## 9M-BaIrO3(100)
r²SCAN results
Ead of H using r²SCAN: -0.92 eV
r2SCAN-calculated adsorption energy E_ads for CH3: -0.29 eV
difference in adsorption energy (H minus CH3) at the r2SCAN level: -0.64 eV

## barium lanthanum lutetium oxide (Ba8La15LuO32) in R-3m, (11-20) facet
r²SCAN results
surface formation energy: 0.93 J/m^2

## Bi2O9Se3 in Pnma
r²SCAN results
calculated E_gap: 3.83 eV

## CaGe(BO3)2 in R-3
a search for surface states (r2SCAN) results
calculated intrusion of empty surface bands into the bulk gap: 0.32 eV
calculated extension of filled surface states into the gap from the valence band edge: 0.79 eV
calculated total in-gap energy width of surface states: 1.11 eV

## barium titanium oxide (Ba2Ti3O8) in C2/m, (31-1) facet
RPBE results
H adsorption energy (RPBE): 0.55 eV

## platinum carbide (Pt32C) in Pm-3m, treated as non-magnetic
r²SCAN results
average volume per atom: 15.1 Å^3/atom

## intermetallic TcIr3 in P6_3/mmc
r²SCAN results
volumetric mass density: 19.81 g cm⁻³
ΔE vs. competing phases: 24 meV atom⁻¹
cohesive energy per atom: 7.08 eV per atom
DOS(EF): 0.90 per eV per atom

## Bi3SbTe6 in P2_1/m
HSE06 with spin-orbit coupling results
HSE06 Rashba fraction of the CBM spin texture: 0.00 %
valley splitting at the valence band maximum (HSE06): 0.000 meV
HSE06 lowest direct band gap minus fundamental band gap, both including spin–orbit coupling: 0.12 eV

## Ca3Ti2O7 in Cmc21, Co on Ti's site
the study of a defect (r2SCAN, against HSE06's band edges) results
defect formation energy for a midgap Fermi level, minimized over the allowed atomic chemical potentials: 0.27 eV

## Re in Im-3m
r²SCAN results
heat of formation: 0.27 eV per atom

## intermetallic YRu4Sn6 in I-42m
r²SCAN results
magnetic moment per atom: 0.00 μB per atom

## hafnium zirconium tungsten oxide (Hf8Zr7WO32) in P1
r²SCAN results
volumetric mass density: 8.53 g cm⁻³
ΔE vs. competing phases: 44 meV atom⁻¹
cohesive energy per atom: 7.58 eV per atom

## titanium oxide (Ti4O) in Pmmm, (100) facet
r²SCAN results
r2SCAN-calculated adsorption energy E_ads for CO: -4.034 eV

## As3NSn2Zn2 in C2, face: (1 1 0)
a learned potential, on slabs that it relaxed and DFT didn't results
weighted surface energy ⟨γ⟩ from the Wulff construction (slabs optimised with an ML potential, not with DFT): 0.86 J/m^2
Wulff area fraction of the main facet family from slabs relaxed with a machine-learning potential but not with DFT: 22 %
equilibrium crystal shape (ECS) flatness (slabs relaxed by ML potential, not DFT): 1.081
Wulff shape elongation (MLIP-relaxed slabs, no DFT relaxation): 1.01
equilibrium morphology sphericity (slabs optimised by ML potential, not by DFT): 0.96
area fraction of {110} facets in the Wulff shape (MLIP-relaxed slabs, no DFT relaxation): 15 %

## 1T-PtS2
r²SCAN results
average volume per atom: 20.4 Å^3/atom
lab value: volume 18.26 Å³/atom (diffraction)

## bismuth gallium selenide (BiGa3Se2) in I4/mmm
r2SCAN+rVV10 results
magnetic moment per atom: 0.00 μB per atom